Simulation summary

Calculations on a (101) slab of Sr2Ag2In (about 9 Å thick, orientation given in the ordered crystal's axes, with sodium in place of the outermost strontium) with r2SCAN (remark: doubtful) yield a N(E) within ~0.2 eV of E_F of 0.612 states/eV per atom.
Calculations on S_{O} in CaB2SiO6 (No. 148) (4.17% S-doped) with r2SCAN yield an a of 4.667 Å, a length of lattice vector c of 15.65 Å, a mean dopant–nearest-neighbour distance of 1.780 Å and a relative change in volume per atom of 4.025 %.
With r2SCAN, we obtain for a neutral Ag vacancy (12-fold site) in SrAg5Al7 (Cm) (26-atom cell) a N(E) within ~0.4 eV of E_F of 0.252 states/eV per atom.
Calculations on Zn_{i}^× in Cu3AsS4 (No. 215) (32-atom supercell, elemental reference states) with LDA (remark: doubtful: it includes the strain energy of another functional's geometry) yield an energy of formation of 0.15 eV.
With r2SCAN+SOC, we obtain for Ge_{Si} (4-fold site) in IrNiSi4 (No. 166) (sublattice concentration 1/16) a substitutional energy of 0.68 eV.
Calculations on the (11-20) HgZn3S4 surface (No. 156) (5.8 Å thick) with HSE06 yield an electron affinity of 3.60 eV.
Calculations on Au substituting for Rh in HfRh2Ga (P4/mmm) (1 in 16) with r2SCAN yield a substitutional energy of 2.00 eV.
Calculations on the (100) Ag2In3 surface (No. 127) (11.2 Å thick) with r2SCAN yield an average distance from each atom to its closest neighbor of 2.810 Å, a height difference between the highest and lowest nuclei in the film of 9.359 Å and a shortest nearest-neighbor distance of 2.636 Å.
Calculations on Sr2Ca2Pt2Pd (No. 160) with r2SCAN+SOC yield an E_f of -0.72 eV/atom.
With r2SCAN, we obtain for the (100) CaY2O2 surface (No. 139) (3.9 Å thick) an average distance from each atom to its closest neighbor of 2.507 Å, a height difference between the highest and lowest nuclei in the film of 3.167 Å and a shortest nearest-neighbor distance of 2.157 Å.
Calculations on the (100) surface of FeCo5Ni2 (I4/mmm) (8.7 Å film) with r2SCAN yield a work function φ of 4.48 eV.
Calculations on the (010) V3C2 surface (No. 63) (9.3 Å thick) with r2SCAN yield a theoretical energy band gap of 0.00 eV.
With HSE06, we obtain for the (100) SrRhCoAs2 surface (No. 119) (3.9 Å thick) (remark: doubtful: it includes the strain energy of another functional's geometry) a γ_surf of 0.72 J/m2.
With mBJ, we obtain for tetragonal LaVO4 a theoretical max. energy gap near E_F of 3.929 eV and a theoretical gap between the highest occupied and lowest unoccupied levels of 3.929 eV. As measured, LaVO4 (P21/c) has an optical gap of 3.4 eV (roughly, from a Tauc plot that assumes an indirect gap, at room temperature, by diffuse reflectance, on a polycrystal).
With r2SCAN+rVV10+SOC, we obtain for Cd_{Al} in Fr2AlSb2 (No. 15) (sublattice concentration 1/6) (remark: doubtful: the average over energy may be far from the value at the Fermi level itself, and can even change the other way) a N(E) within ~0.4 eV of E_F of 0.738 states/eV per atom.
With r2SCAN, we obtain for Sc_{Al} in Co2AlSi2 (No. 164) (sublattice concentration 1/9) a substitutional energy of 0.58 eV.
Calculations on Ni_{Si} (site 2 of 3) in SrSi6 (No. 63) (sublattice concentration 1/36) with r2SCAN yield an a of 4.300 Å, a lattice parameter b of 10.50 Å, a length of lattice vector c of 11.97 Å, an average distance from the impurity site to the 4 nearest atoms of 2.225 Å and a relative change in volume per atom of 0.051 %.
Calculations on Va_{La}^× in LaYPd2 (No. 123) (supercell of 32 atoms) with r2SCAN yield a N(E) within ~0.4 eV of E_F of 0.643 states/eV per atom.
Calculations on TiWCo6Al4 (No. 47) with PBEsol yield a net spin moment of 0.27 μ_B/atom.
With r2SCAN, we obtain for As_{Te} (next to 3 Cd and 1 Mg) in MgCd3S3Te (No. 8) (sublattice concentration 1/4) a substitutional energy of 1.45 eV.
Calculations on As_{O} (site 1 of 4) in SrAl4O7 (No. 15) (sublattice concentration 1/28) with r2SCAN yield a substitutional energy of 7.85 eV.
With PBEsol, we obtain for V2W (No. 12) a Θ_D (elastic) of 367.2 K.
With HSE06, we obtain for a sheet of W2SeTe3 (Pmc21) (3 layers) a theoretical energy band gap of 1.05 eV.
With r2SCAN, we obtain for Y_{Zr} in LiZrPdAl (No. 216) (sublattice concentration 1/8) a substitutional energy of 0.40 eV.
Calculations on the (10-10) Li3SmBi2 surface (No. 164) (4.1 Å thick) with PBEsol yield a work function φ of 3.24 eV.
With r2SCAN, we obtain for Ge_{B} (site 4 of 4) in β-B3Si (sublattice concentration 1/24) an a of 8.443 Å, a lattice parameter b of 12.71 Å, a length of lattice vector c of 6.276 Å, an average distance from the impurity site to the 6 nearest atoms of 2.107 Å and a relative change in volume per atom of 3.360 %.
With r2SCAN+D3(BJ), we obtain for InPbTe (No. 12) an average volume per atom of 37.8 Å^3/atom.
Calculations on Ag3PSe4 (No. 121) with r2SCAN yield an a of 5.963 Å and a length of lattice vector c of 11.30 Å.
With HSE06, we obtain for Hf_{Sc} in YScPt2 (No. 225) (sublattice concentration 1/8) (remark: doubtful: it includes the strain energy of another functional's geometry) a substitutional energy of 0.56 eV.
With r2SCAN+D4, we obtain for SrHN (No. 62) a theoretical lowest direct band-gap energy E_dir of 2.424 eV.
Calculations on Sn4Zn4Te3Se5 (No. 35) with LDA+SOC (remark: doubtful) yield a N(E) within ~0.4 eV of E_F of 0.138 states/eV per atom.
Calculations on In5Ga2Te5Se2 (P1) with LDA yield a N(E) within ~0.4 eV of E_F of 0.413 states/eV per atom.